YSc5N6 [Pmmm], -1% biaxial strain in the (001) plane | DFT (r2SCAN) | unit-cell parameter a: 3.200 angstrom | cell length b: 4.545 angstrom | lattice parameter c: 9.767 angstrom | crystallographic density Dx: 4.649 g/cm³ | mean nearest-neighbor separation: 2.250 angstrom | minimum first-shell distance around N: 2.232 angstrom
SnSi5C2Ge4 [Cm] | DFT (r2SCAN) | unit-cell parameter a: 16.19 angstrom | cell length b: 3.707 angstrom | lattice parameter c: 7.462 angstrom | crystallographic density Dx: 4.371 g/cm³ | mean nearest-neighbor separation: 2.131 angstrom | conventional-cell β: 103.3 °
ordered ZnS0.5Se0.5 [P3m1], +1% uniaxial strain along [0001] | DFT-PBEsol | unit-cell parameter a: 3.876 angstrom | lattice parameter c: 19.28 angstrom | crystallographic density Dx: 4.802 g/cm³ | mean nearest-neighbor separation: 2.369 angstrom | minimum first-shell distance around S: 2.326 angstrom | longest S–X distance (X = first-shell neighbor): 2.359 angstrom
pseudobrookite MgTi2O5, +1.5% biaxial strain in the (001) plane | DFT-PBE | unit-cell parameter a: 3.811 angstrom | cell length b: 9.961 angstrom | lattice parameter c: 10.01 angstrom | crystallographic density Dx: 3.498 g/cm³ | mean nearest-neighbor separation: 1.916 angstrom | minimum first-shell distance around O: 1.829 angstrom; vs lab value: MgTi2O5 (Cmcm): a = 3.745, b = 9.728, c = 9.99 Å (diffraction, on the paper's own axes); unstrained MgTi2O5 (Cmcm): density = 3.58 g/cm³
TmNiAl4 [Cmcm] | DFT-PBE | unit-cell parameter a: 4.040 angstrom | cell length b: 15.24 angstrom | lattice parameter c: 6.627 angstrom
TiTaCo3Al3 [Pmm2] | DFT-PBEsol | unit-cell parameter a: 3.617 angstrom | cell length b: 3.796 angstrom | lattice parameter c: 7.719 angstrom | crystallographic density Dx: 7.624 g/cm³ | mean nearest-neighbor separation: 2.560 angstrom | minimum first-shell distance around Ta: 2.632 angstrom
Nb4NiSi3 [I4/mcm] | DFT-PBE | unit-cell parameter a: 9.917 angstrom | lattice parameter c: 4.940 angstrom
CrAs [P6_3/mmc] | DFT-PBE | unit-cell parameter a: 3.649 angstrom | lattice parameter c: 5.629 angstrom | crystallographic density Dx: 6.495 g/cm³ | mean nearest-neighbor separation: 2.533 angstrom; vs lab value: CrAs (B31 (MnP type), Pnma): density = 6.81 g/cm³